Calculated properties

Ba1 C1 Cl1 N1 S1 (space group P2₁/m) by HSEsol → magnetic moment 0.0 μB/atom
As3 Se2 (space group C2/m) by rev-vdW-DF2 → magnetic moment 0.0 μB/atom
Mg5 Pr1 (space group P6/mmm) by r2SCAN → shear modulus 17 GPa, Young's modulus 45 GPa
O9 Sc1 V3 (space group C2/c) by r2SCAN → formation energy -2.8 eV/atom
O1 Zn2 Zr3 (space group P4₁32), interstitial S atom by r2SCAN (remark: with the framework broken) → binding energy of one added S atom 0.32 eV
Ti5TaC6 (space group C2/m) by r2SCAN → bulk modulus 276 GPa
O9 Pb3 Ti2 Zr1 (space group Pmm2) by r2SCAN → density 7.76 g/cm³, energy above competing phases 22 meV/atom, cohesive energy 5.84 eV/atom
Ge1 O5 Sn1 Sr1(100) surface (space group C2/c) by band alignment in G0W0 (on r²SCAN's bands) → ionisation energy by G0W0 8.61 eV, electron affinity by G0W0 at the most stable face 3.36 eV
Bi1 Ca1 Cl6 K1 (space group P3̄1c) by HSEsol → formation energy -1.8 eV/atom
Ni1 O6 Sr2 U1 (space group P2₁/c) by r²SCAN+U → density 6.92 g/cm³, energy above competing phases 21 meV/atom
Ca1 Cs2 H4 (space group I4/mmm) by DD-r²SCANH with spin-orbit coupling → computed band gap 5.5 eV
Ge1 Hf1 Ta1 (space group Pnma) by r2SCAN → volume 18 Å³/atom
Gd1 Nb1 O4 (space group C2/c), neutral Nb vacancy, niobium-rich environment by r2SCAN → formation energy 13.8 eV
Ca2 F2 O2 (space group P3̄m1) by r²SCAN+rVV10 → volume 13 Å³/atom
F6 Ga1 Li1 Rb2 (space group R3̄m) by r2SCAN → volume 14 Å³/atom [observed: volume 14.17 Å³/atom (diffraction)]
Ag2 Mg1 S1 Se3 Si1 (space group Cm) by HSE06 → computed least direct gap 1.99 eV, computed band gap with spin-orbit coupling 1.90 eV
In7AlSe20 (space group Cm) by HSE06 → computed band gap 1.7 eV
chalcopyrite LiInSe₂ (space group I4̄2d) by HSE06 → computed least direct gap 2.57 eV, computed band gap with spin-orbit coupling 2.45 eV [observed: LiInSe2 (Pna21): band gap 2.86 eV; LiInSe2 (orthorhombic, Pna21): band gap 2.86 eV (direct)]
B1 Mg1 (space group R3̄m) by r²SCAN+rVV10 → barrier to sliding 3.73 meV/Å², barrier to sliding, at the harder gap if there are two 3.73 meV/Å²
Ag2 O4 Se1 (space group Fddd) by r2SCAN → formation energy -0.5 eV/atom [observed: formation enthalpy -420.5 kJ/mol (298 K)]
Cd1 Mg1 Pt1(112̄4) surface (space group P6₃/mmc) by r2SCAN → surface energy 1.1 J/m2
Cs2 S3 Sn1(111̄) surface (space group C2/m) by r²SCAN+rVV10 (remark: edges about 0.6 eV deeper on a face of like energy) → semilocal electron affinity 2.01 eV, semilocal ionisation energy 4.85 eV
alpha-MnMoO4-type CrVO₄(110) surface (space group C2/m) by r²SCAN+U+rVV10 → ionization potential 6.3 eV
perovskite LaWN₃(112̄0) surface by r²SCAN+rVV10 (remark: about 0.9 eV less on a face of like energy) → semilocal electron affinity 4.15 eV, semilocal ionisation energy 5.52 eV
Pt1 V5 (space group C2/m) by r2SCAN → magnetic moment 0.0 μB/atom
B7 Fe3 I1 O13 (space group R3c) by r2SCAN → bulk modulus 150 GPa
Zn8Ti7GeN16 (space group P1) by r²SCANh → density 5.06 g/cm³, energy above competing phases 5 meV/atom
Y2SiS (space group I41/amd), (100) surface by r2SCAN → surface energy 0.8 J/m2
wurtzite-stannite Cu2CdGeS4 (space group Pmn21) by r²SCAN+rVV10 → volume 20 Å³/atom [observed: volume 19.85 Å³/atom (diffraction)]
As1 Co1 H1 Sr1 (space group P4/nmm) by r2SCAN → density 5.45 g/cm³, energy above competing phases 25 meV/atom, cohesive energy 3.60 eV/atom, states at Fermi level 0.26 per eV per atom
Al1 Co4 Ge3 (space group R3) by r2SCAN → shear modulus 97 GPa, Young's modulus 246 GPa
Bi1 Se1 Te1 (space group P2₁/c) by r2SCAN → volume 32 Å³/atom